A free-standing 2D crystal of GaSe (2L, parallel orientation, Se eclipsing Se) was studied in HSE06, where its calculated electronic band gap equals 2.66 eV.
Within PBEsol+D3(BJ), a sheet of Bi2SSe2 (two layers, parallel, Se over S) is found to have an electron affinity χ of 4.93 eV.
Within PBE+D3(BJ), a free-standing 2D crystal of BiSbTe3 (two stacked monolayers, same orientation, tellurium above deeper-lying tellurium) is found to have a length of lattice vector a of 4.308 Å, a mean nearest-neighbour (NN) spacing of 3.057 Å, a thickness d from the bottommost to the topmost atom of 17.51 Å and an interlayer separation d (center to center) of 10.05 Å.
Within MACE-MPA-0 (machine-learned potential), CHfNZr (space group P4/mmm) is found to have an average volume per atom of 12.2 Å^3/atom.
Within LDA, MoNbSSeTe2 (space group P3m1) (2/2 superlattice) is found to have a calculated electronic band gap of 0.00 eV.
Within PBE, PdNiGeSi (space group Pm) is found to have an E_f of -0.44 eV per atom.
Within r2SCAN, CNNb2 (space group P-6m2) (4/4 superlattice) is found to have a D(E) averaged from about 0.4 eV below to about 0.4 eV above EF of 0.453 states/eV per atom.
Within r2SCAN, MoO6W (space group P21/m) (2/2 superlattice) is found to have an average volume per atom of 14.0 Å^3/atom.
A free-standing 2D crystal of SSeZr (2L, θ = 180°, Se atop S) was studied in PBE+D3(BJ) (remark: doubtful), where its ionisation energy equals 5.67 eV.
A sheet of BiSbSe3 (two layers, turned 180°, Se over Bi) was studied in LDA (remark: doubtful: it includes the strain energy of another functional's geometry), where its bilayer binding energy equals 0.261 J m⁻².
Al3As2InP2 (space group Amm2) (1/1 superlattice) was studied in r2SCAN, where its average nearest-neighbor distance around P (CN = 4) equals 2.434 Å.
L10 CoPt (space group P4/mmm) (1/1 superlattice) was studied in PBE, where its calculated electronic band gap equals 0.00 eV. As measured, CoPt (phase not stated) has a band gap of 0 eV (metallic, no gap).
ferroelectric LiO3Ta (space group R3c) was studied in AM05, where its average volume per atom equals 10.6 Å^3/atom. Experimentally, LiO3Ta (R3c) has a volume of 10.56 Å³/atom (diffraction).
Al2GaInN4 (space group P3m1) (1/1 superlattice) was studied in LDA, where its average volume per atom equals 11.6 Å^3/atom.
Mo6NbW (space group Pmmm) (1/1 superlattice) was studied in optB88-vdW, where its average volume per atom equals 16.2 Å^3/atom.
Cu3Ir2Ni3 (space group P2/m) (3/3 superlattice) was studied in PBE, where its magnetization M equals 0.24 μB per atom.
Within optB88-vdW, a free-standing 2D crystal of InS (bilayer, 180° twist, S on top of S) is found to have an ionisation energy of 6.50 eV.
Within HSE06, a free-standing 2D crystal of Bi2PbTe4 is found to have a calculated electronic band gap of 1.45 eV.
PdPtSi2 (space group P21/m) (1/1 superlattice) was studied in PBE (remark: doubtful: it includes the strain energy of another functional's geometry), where its E_f equals -0.60 eV per atom.
AsIn6PSb4 (space group P3m1) (1/1 superlattice) was studied in PBEsol, where its E_f equals -0.08 eV per atom.
Within PBEsol, AsBa2Br2P (space group Pc) (4/4 superlattice) is found to have an E_f of -1.01 eV per atom.
A free-standing 2D crystal of PtS2 (bilayer, 180° twist, S on top of S) was studied in LDA, where its ionisation energy equals 6.27 eV.
Within PBEsol, Ag2Ga2SSeTe2 (space group P3m1) (2/2 superlattice) is found to have an average volume per atom of 21.3 Å^3/atom.
MoS2Te2V (space group P3m1) was studied in LDA (remark: doubtful: it includes the strain energy of another functional's geometry), where its E_f equals -0.66 eV per atom.
Within PBE, a free-standing 2D crystal of PtSeTe (2L, parallel, top-layer Te over bottom-layer Se) (remark: doubtful) is found to have an ionisation energy of 5.52 eV.
Within MACE-MPA-0+D3(BJ) (machine-learned potential), AlAs2Ga (space group P3m1) (1/1 superlattice) is found to have an incompressibility of 82 GPa.
Within PBE, BaCaClN (space group R3m) (remark: doubtful) is found to have a hole eff. mass (directional harmonic avg.) of 4.891 m₀.
Within PBE+D3(BJ), a free-standing 2D crystal of SSeW (2L, parallel, top-layer Se over bottom-layer S) is found to have a length of lattice vector a of 3.217 Å, a mean nearest-neighbour (NN) spacing of 2.454 Å, a thickness d from the bottommost to the topmost atom of 10.10 Å and an interlayer separation d (center to center) of 6.836 Å.
Within SevenNet-0 (machine-learned potential), Bi2FeO6Ru (space group R3) (1/1 superlattice) is found to have an isotropic shear modulus μ (Hill approximation) of 27.11 GPa, a Young's modulus E in the Hill approximation of 73.46 GPa, a largest normal-mode wavenumber at the simulation cell's Brillouin-zone center of 507.3 cm⁻¹, a Poisson's ratio (Hill) of 0.355, a polycrystalline longitudinal elastic wave velocity vl of 3.775 km s⁻¹ and a transverse acoustic velocity vT in polycrystalline form of 1.790 km s⁻¹.
Within SevenNet-l3i5 (machine-learned potential), InNb6Pt (space group Pm-3) (1/1 superlattice) is found to have an average volume per atom of 18.2 Å^3/atom.
Within r2SCAN, AlNa6SnZn (space group Cm) (1/1 superlattice) is found to have a D(E) averaged from about 0.4 eV below to about 0.4 eV above EF of 0.298 states/eV per atom.
CdHg4S2Te4Zn (space group P3m1) (1/1 superlattice) was studied in PBE, where its ρ equals 6.720 g/cc, its mean nearest-neighbour (NN) spacing equals 2.705 Å, its length of lattice vector a equals 4.480 Å, its lattice parameter c equals 22.10 Å, its average nearest-neighbor distance around Cd (CN = 4) equals 2.720 Å and its average nearest-neighbor distance around Zn (CN = 4) equals 2.645 Å.